Computed values

TiO2 (anatase, 8 f.u.) with Ti partially replaced by 1 Ga and 1 Ta, lowest arrangement found, stress-free, space group P-42m, the ideal anatase cell's axes a ≤ b
functional: r2SCAN+rVV10
remark: not checked against measurements
lattice parameter along the a axis: 3.778 Å
unit-cell dimension b: 3.778 Å
c: 9.669 Å
V per formula unit: 34.51 Å³

(Be, O)-codoped zb-GaN (Be on 2.08% of cation sites, O on 2.08% of anion sites), stress-free, one quasi-random Ga47BeN47O cell
functional: DFT (PBEsol)
remark: not checked against measurements
cell parameter a: 4.489 Å

zinc blende AlN with Ca on 33.3% of the cation sites and Ta on 16.7% of the cation sites, stress-free, one quasi-random Al24Ca16Ta8N48 cell
functional: r2SCAN+rVV10
remark: not checked against measurements
cell parameter a: 4.722 Å

wurtzite GaN with Zn on 12.5% of the cation sites and Sn on 12.5% of the cation sites, stress-free, one quasi-random Ga36Zn6Sn6N48 cell
functional: HSE06 hybrid DFT
remark: not checked against measurements
cell parameter a: 3.236 Å
lattice parameter c: 5.247 Å

fluorite-type CoSi2
functional: DFT (PBEsol)
unit-cell edge length a: 5.3124 Å
experiment: a = 5.36 Å (fluorite, 298 K)

wz-AlN with a cation-site Gd concentration of 8.33%, (0001) film at +3% biaxial strain, one quasi-random Al44Gd4N48 cell
functional: DFT (PBEsol)
remark: not checked against measurements
cell parameter a: 3.271 Å
lattice parameter c: 4.920 Å

rock salt AlN with Be on 16.7% of the cation sites and Hf on 16.7% of the cation sites, stress-free, one quasi-random Al32Be8Hf8N48 cell
functional: r2SCAN+rVV10
remark: not checked against measurements
cell parameter a: 4.147 Å

perovskite SrTiO3 with 3 Ba for Sr in 4 formula units, lowest arrangement found, (110) film clamped to the lattice of SrRuO3, space group Pmm2, pseudocubic axes a ≤ b
functional: DFT (PBEsol)
remark: not checked against measurements; for one orientation of the dopants
lattice parameter along the a axis: 3.956 Å
unit-cell dimension b: 3.956 Å
c: 3.900 Å
V per formula unit: 61.02 Å³
mean interoctahedral B–X–B bond angle: 173.8 deg
largest cell-angle deviation Δθ_max from 90°: 1.6 deg

TiO2 in its rutile form, (001) film at -1% biaxial strain, space group P42/mnm, the ideal rutile cell's axes a ≤ b
functional: r2SCAN+rVV10
remark: not checked against measurements
lattice parameter along the a axis: 4.538 Å
unit-cell dimension b: 4.538 Å
c: 2.971 Å
V per formula unit: 30.59 Å³

wz-AlN with a cation-site La concentration of 16.7%, stress-free, one quasi-random Al40La8N48 cell
functional: r2SCAN meta-GGA
remark: not checked against measurements
cell parameter a: 3.251 Å
lattice parameter c: 5.200 Å

rutile TiO2 with 2 In for Ti and 1 Mo for Ti in 8 formula units, lowest arrangement found, stress-free, space group Imm2, the ideal rutile cell's axes a ≤ b
functional: r2SCAN+rVV10
remark: not checked against measurements
lattice parameter along the a axis: 4.704 Å
unit-cell dimension b: 4.704 Å
c: 3.065 Å
V per formula unit: 33.87 Å³
largest cell-angle deviation Δθ_max from 90°: 2.9 deg

polar orthorhombic (Pca21) ZrO2 with Ce on 12.5% of the cation sites, with the dopants clustered on neighbouring sites, stress-free, Zr28Ce4O64 cell
functional: r2SCAN+rVV10
cell parameter a: 5.304 Å
cell length b: 5.114 Å
lattice parameter c: 5.141 Å

AlN, layered hexagonal, buckling suppressed by constraint, Cr dopant on 41.7% of cation sites, stress-free, one quasi-random Al28Cr20N48 cell
functional: r2SCAN+rVV10
remark: not checked against measurements; an electronic state is unsure
cell parameter a: 3.363 Å
lattice parameter c: 4.126 Å

Ruddlesden-Popper Ca2SnO4, stress-free, space group Pbca, the ideal Ruddlesden-Popper cell's axes a ≤ b
functional: r2SCAN+rVV10
lattice parameter along the a axis: 4.004 Å
unit-cell dimension b: 4.004 Å
c: 11.719 Å
V per formula unit: 93.89 Å³

SrTiO3 (perovskite, 4 f.u. cell, 1 Zr in place of Ti), (001) film at 0% biaxial strain, space group P1, pseudocubic axes a ≤ b
functional: DFT (PBEsol)
remark: not checked against measurements; for one orientation of the dopants
lattice parameter along the a axis: 3.947 Å
unit-cell dimension b: 3.947 Å
c: 3.968 Å
V per formula unit: 61.82 Å³
mean interoctahedral B–X–B bond angle: 165.3 deg
largest cell-angle deviation Δθ_max from 90°: 0.1 deg

wurtzite AlN with Zn on 8.33% of the cation sites and Zr on 8.33% of the cation sites, (0001) film at 0% biaxial strain, one quasi-random Al40Zn4Zr4N48 cell
functional: r2SCAN+rVV10
remark: not checked against measurements
cell parameter a: 3.165 Å
lattice parameter c: 5.012 Å

GaN (wurtzite), Mg content 25% and Hf content 25% of cation sites, stress-free, one quasi-random Ga24Mg12Hf12N48 cell
functional: DFT (PBEsol)
remark: not checked against measurements
cell parameter a: 3.341 Å
lattice parameter c: 5.196 Å

Pca2₁ Hf0.5Zr0.5O2 with 6.25% Gd on cation sites, compensated by vacancies on 1.56% of O sites, (111) film at +2% biaxial strain, one quasi-random Hf15Zr15Gd2O63 cell
functional: DFT (PBEsol)
remark: not checked against measurements
cell parameter a: 5.298 Å
cell length b: 5.097 Å
lattice parameter c: 5.120 Å

Li2AuTl [F-43m]
functional: r2SCAN meta-GGA
remark: the lattice has imaginary phonons at 295 K in one or more functionals
unit-cell edge length a: 6.587 Å
experiment: a = 6.549 Å (diffraction)

polar orthorhombic (Pca21) HfO2 with Ti on 6.25% of the cation sites, (001) film at +1% biaxial strain, one quasi-random Hf30Ti2O64 cell
functional: r2SCAN meta-GGA
remark: not checked against measurements
cell parameter a: 5.295 Å
cell length b: 5.061 Å
lattice parameter c: 5.023 Å

tantalum silicide (TaSi2) [P6222, no. 180]
functional: r2SCAN meta-GGA
unit-cell edge length a: 4.777 Å
c: 6.556 Å
experiment: a = 4.773, c = 6.552 Å (CrSi2 type)

β-MoGe2
functional: r2SCAN meta-GGA
unit-cell edge length a: 3.318 Å
c: 8.193 Å
experiment: a = 3.313, c = 8.195 Å (β, X-ray diffraction)

L11 PtCu [R-3m, no. 166]
functional: r2SCAN meta-GGA
unit-cell edge length a: 2.7179 Å
c: 12.7688 Å
experiment: a = 2.7, c = 12.9 Å (L1_1 (rhombohedral, ordered))

polar orthorhombic (Pca21) ZrO2 with Zn on 3.12% of the cation sites and compensating vacancies on 1.56% of the O sites, (001) film at -2% biaxial strain, one quasi-random Zr31ZnO63 cell
functional: DFT-LDA
remark: not checked against measurements
cell parameter a: 5.101 Å
cell length b: 4.913 Å
lattice parameter c: 5.116 Å

CrB-type NbB [Cmcm], axes c < a < b
functional: r2SCAN meta-GGA
unit-cell edge length a: 3.298 Å
unit cell dimension b: 8.745 Å
c: 3.167 Å
experiment: a = 3.296, b = 8.722, c = 3.165 Å (polycrystal, 295 K, powder X-ray diffraction, on the paper's own axes)

Pca2₁ ZrO2 with 18.8% Gd on cation sites, compensated by vacancies on 4.69% of O sites, stress-free, one quasi-random Zr26Gd6O61 cell
functional: r2SCAN+rVV10
remark: not checked against measurements; the polar phase is strongly distorted; a more distorted form of the stress-free polar phase is lower
cell parameter a: 5.253 Å
cell length b: 5.145 Å
lattice parameter c: 5.175 Å

RP-structured Sr2TiO4, (001) film clamped to the lattice of SrMoO3, space group Fmm2, the ideal Ruddlesden-Popper cell's axes a ≤ b
functional: DFT-LDA
remark: not checked against measurements; its symmetry isn't settled
lattice parameter along the a axis: 3.919 Å
unit-cell dimension b: 3.919 Å
c: 12.205 Å
V per formula unit: 93.73 Å³
mean interoctahedral B–X–B bond angle: 179.4 deg

polar orthorhombic (Pca21) Hf0.5Zr0.5O2 with Ca on 3.12% of the cation sites and compensating vacancies on 1.56% of the O sites, stress-free, one quasi-random Zr16Hf15CaO63 cell
functional: r2SCAN+rVV10
remark: not checked against measurements
cell parameter a: 5.253 Å
cell length b: 5.045 Å
lattice parameter c: 5.084 Å

zinc blende AlN with Zn on 12.5% of the cation sites and Hf on 12.5% of the cation sites, stress-free, one quasi-random Al36Zn6Hf6N48 cell
functional: DFT (PBEsol)
remark: not checked against measurements
cell parameter a: 4.468 Å

TiP-type HfP
functional: r2SCAN meta-GGA
unit-cell edge length a: 3.665 Å
c: 12.353 Å
experiment: a = 3.65, c = 12.37 Å (hexagonal)

zinc blende AlN with Sc on 33.3% of the cation sites, stress-free, one quasi-random Al32Sc16N48 cell
functional: DFT (PBEsol)
cell parameter a: 4.532 Å

GaN in the B4 (wurtzite) structure, (0001) film at +3% biaxial strain
functional: DFT-LDA
remark: not checked against measurements
cell parameter a: 3.247 Å
lattice parameter c: 5.066 Å